First-principles data

LDA predicts that Nb2Zr2HfN5 (R3m) (lattice fixed to that of HfTi2Nb2N5) has an average DOS within approximately ±0.2 eV of the Fermi level of 0.323 states/eV per atom.

PBE+D3(BJ) gives CuLi2S2 (P-4m2) (ordered, space group P-4m2, 100% unlike pairs) a computed band-gap energy of 0.00 eV.

SevenNet-0 (machine-learned potential) predicts that PbCaS2 (R-3m) has a K_0 of 54 GPa.

rev-vdW-DF2 predicts that ordered MoS0.5Te1.5 (Imm2) (biaxial ε_∥ = -1%, (010) plane) has a hole eff. mass (directional harmonic avg.) of 0.829 m_0, an E_strain of 2.735 meV atom⁻¹ and a direction-averaged in-plane stress σ_ip (positive for tension) of -1.775 GPa.

PBE gives ScSn2VO6 (P4/mmm) (on the lattice of ScPb2VO6) an average nearest-neighbor distance ⟨d_NN⟩ of 2.100 Å and a Sn-site bond length averaged over the 12 nearest neighbours of 2.840 Å.

r2SCAN gives SnCuAg2 (P-6m2) (P = 8 GPa) a unit-cell parameter a of 2.967 Å, a lattice parameter c of 17.60 Å, a D_calc of 9.854 g/cm³, an average nearest-neighbor distance ⟨d_NN⟩ of 2.729 Å, a shortest Ag–X distance (X in the first shell) of 2.628 Å and a longest Ag–X distance (X = first-shell neighbor) of 3.008 Å.

MACE-MPA-0 (machine-learned potential) gives SnCsI2Br perovskite (P4/mmm) an enthalpy of formation of -1.20 eV per atom.

r2SCAN gives BaSrNb2O6 (P4/mmm) (-2.25% biaxial strain in the (001) plane) (remark: doubtful: it includes the strain energy of another functional's geometry) an E_strain of 26.61 meV atom⁻¹.

r2SCAN+SOC predicts that AuCu3-type Pb3La (biaxial ε_∥ = +2%, (001) plane) has a volume per atom of 30.7 Å^3/atom. Experimentally, unstrained Pb3La (Pm-3m) has a volume of 30.16 Å³/atom (diffraction).

PET-OMAD-S (machine-learned potential) gives Mo3Sb7 (Im-3m) (+1.5% uniaxial strain parallel to [111]) an E_strain of 2.499 meV atom⁻¹ and a uniaxial stress (+ tensile, − compressive) of 2.454 GPa.

PBE gives Zn3Cd2MgO6 (C222) a longest Zn–X distance (X = first-shell neighbor) of 2.030 Å.

PBE+D3(BJ) predicts that PtNbSe4 (P2/m) has an average DOS within approximately ±0.2 eV of the Fermi level of 0.616 states/eV per atom.